{"formula": "AgCu7", "sg": "P-6m2", "case": "at 6 GPa", "xc": "PET-OMat-S (machine-learned potential)", "average volume per atom [Å³/atom]": 13.2}
{"formula": "Al2STe2", "sg": "Imm2", "xc": "HSEsol", "calculated band gap [eV]": 3.16}
{"formula": "NiS2", "sg": "R-3m", "xc": "HSE06+D3(BJ)", "remark": "doubtful: it relaxed to a cell whose proportions differ from the given one's by over 8%", "average volume per atom [Å³/atom]": 17.6, "observed": "NiS2 (Pa-3): volume 15.24 Å³/atom (135 K, diffraction)"}
{"formula": "HfSeTe", "sg": "I212121", "xc": "DFT (LDA)", "calculated minimum direct band gap [eV]": 1.654}
{"formula": "LaNbS4", "sg": "I41/a", "xc": "TASK", "calculated minimum direct band gap [eV]": 1.945}
{"formula": "RbNbCl6", "sg": "C2/m", "xc": "hybrid DFT (HSE06)", "average volume per atom [Å³/atom]": 31.3}
{"formula": "MnCoZn2", "sg": "I4/mmm", "case": "at 3 GPa", "xc": "DFT (PBEsol)", "K_0 [GPa]": 161}
{"formula": "Ta2MnIn", "sg": "P4/mmm", "xc": "AM05", "polycrystalline longitudinal sound velocity [km s⁻¹]": 4.539, "polycrystalline transverse sound velocity [km s⁻¹]": 2.352, "Debye temperature Θ_D from the average sound velocity [K]": 306.9}
{"formula": "Y3Ir3Sn", "sg": "Cmcm", "xc": "DFT (PBEsol)", "crystal density [g/cm³]": 10.83, "nearest-neighbor distance averaged over all atoms [Å]": 2.706, "unit-cell parameter a [Å]": 4.349, "lattice parameter b [Å]": 10.21, "lattice constant c [Å]": 13.28, "average first-shell bond length around the Ir site [Å]": 2.552}
{"formula": "Ta2Co", "sg": "I4/mcm", "case": "+3% uniaxial strain along [110], other dimensions held", "xc": "DFT (r2SCAN)", "remark": "doubtful: the average over energy may be far from the value at the Fermi level itself, and can even change the other way", "D(E) averaged from about 0.2 eV below to about 0.2 eV above E_F [states/eV per atom]": 0.869}
{"formula": "Ba2YInAg2S2Se4", "sg": "C2/m", "case": "+1.5% uniaxial strain along [100]", "xc": "hybrid DFT (HSE06)", "calculated minimum direct band gap [eV]": 1.402, "direction-averaged hole mass m_h (harmonic mean) [m_e]": 0.474, "strain energy [meV/atom]": 1.008, "applied uniaxial stress (σ > 0 for tension) [GPa]": 0.833}
{"formula": "ZnSnO3", "sg": "R32", "xc": "PBEsol+D3(BJ)", "K_0 [GPa]": 173}
{"formula": "Co3Pt5", "sg": "P4/mmm", "xc": "DFT (LDA)", "average volume per atom [Å³/atom]": 13.2}
{"formula": "HgZnSSe", "sg": "R3m", "case": "+3% equibiaxial strain in (0001)", "xc": "PBE0", "calculated minimum direct band gap [eV]": 1.477}
{"formula": "BaVMnP2", "sg": "I-4m2", "case": "-2.25% equibiaxial strain in (001)", "xc": "hybrid DFT (HSE06)", "remark": "doubtful", "calculated band gap [eV]": 0.00}
{"formula": "Fe4Co2PtNi3", "sg": "Amm2", "case": "at 6 GPa", "xc": "DFT (PBEsol)", "calculated band gap [eV]": 0.00}